DFT results

Experimentally, WIr3 (P63/mmc) has a = 5.499, c = 4.394 Å (powder, time-of-flight neutron diffraction). According to r²SCAN, D019 WIr₃ has an a-axis length of 5.509 Å and a length of lattice vector c of 4.397 Å. According to r²SCAN, CaMnRuSi₂ (space group I-4m2, No. 119) has an a-axis length of 4.006 Å, a length of lattice vector c of 10.42 Å, a crystal density of 5.009 g/cm³, an average nearest-neighbour interatomic distance of 2.545 Å and a minimum distance between any two atoms of 2.405 Å. According to r²SCAN, the Tl_Pb defect (7-fold site) in CsK₃Mg₂Pb₂ (space group Pm, No. 6) (doped with 25% thallium) has an a-axis length of 7.138 Å, a b lattice parameter of 6.677 Å, a length of lattice vector c of 7.339 Å, a mean dopant–neighbour distance over the 2 closest atoms of 2.874 Å and a per-atom volume change ΔV/V0 of 0.210 %. At the r²SCAN level, the N_P defect (site 3 of 3) in In₅AlP₃As₃ (space group P1, No. 1) (1 of 6 replaced) shows an a-axis length of 4.139 Å, a b lattice parameter of 6.768 Å, a length of lattice vector c of 10.90 Å, a mean dopant–neighbour distance over the 4 closest atoms of 2.193 Å and a per-atom volume change ΔV/V0 of -4.135 %. According to r²SCAN, the Hg_Ga defect in CaGa₂As₂ (space group P6₃/mmc, No. 194) (1 of 28 replaced) has an a-axis length of 3.986 Å, a length of lattice vector c of 16.69 Å, a mean dopant–neighbour distance over the 4 closest atoms of 2.647 Å and a per-atom volume change ΔV/V0 of 0.401 %. At the r²SCAN level, Y₄PtIn₃ (space group P4/mmm, No. 123) shows an a-axis length of 3.552 Å and a length of lattice vector c of 15.96 Å. When NiAsS (P213) is measured, a = 5.693 Å (gersdorffite, 299 K, X-ray diffraction). According to r²SCAN, NiAsS (space group P213) has an a-axis length of 5.674 Å. At the r²SCAN level, Te substituting for As in BiAsSe (space group Pnma) (1 in 8) shows an a-axis length of 8.451 Å, a b lattice parameter of 3.880 Å, a length of lattice vector c of 10.23 Å, a mean dopant–neighbour distance over the 3 closest atoms of 2.857 Å and a per-atom volume change ΔV/V0 of 1.587 %.